- Ag₂PdCoF₇ (Imma): r²SCAN highest spin moment of any atom 2.790 Bohr magnetons
- Ga₅AlP₆ (Cm), ε_[010] = -2%, uniaxial: HSE06@PBE calculated Eg 2.2 eV
- Hf₂ZrMoO₈ (Amm2): HSE06@PBE calculated Eg 2.8 eV
- InGaO₃ (I4/mcm): PET-OMat-S (machine-learned potential) mean atomic volume 11 A^3/atom [experiment: InGaO3 (P63/mmc): volume 11.42 Å³/atom (diffraction)]
- C₂GeSi₅ (Cm): WC mean density of states in a window of roughly ±0.2 eV centred on EF 0.257 states/eV per atom
- Zr₃GeO₈ (Pmm2): DFT-LDA electron effective mass m* 0.50 m₀
- Sc3In2N5 (I4/mmm), -3% biaxial strain in the (001) plane: GGA-PBEsol wavenumber of the lowest-lying optical phonon at the Brillouin zone centre (negative if imaginary) -56.34 cm⁻¹
- CaBAs (C2/m), -2.4% biaxial strain in the (001) plane: r²SCAN longest center-to-vertex distance in the As coordination polyhedron 2.767 Å, strain along the (001) plane normal 3.403 %
- CaO3 (Pmm2): GGA-PBEsol (remark: doubtful) ΔHf -1.0 eV per atom
- InAu₃ (Fm-3m): GGA-PBEsol (remark: doubtful) avg. Fermi velocity vF 13.39 10⁵ m/s
- α-CsSnBr₃, ε_[110] = +1%, uniaxial: PET-OMat-S (machine-learned potential) mean atomic volume 41 A^3/atom
- HgCd₂S₂Se (P3m1), (0001) plane strained biaxially by -1.6%: PET-OMat-S (machine-learned potential) mean atomic volume 27 A^3/atom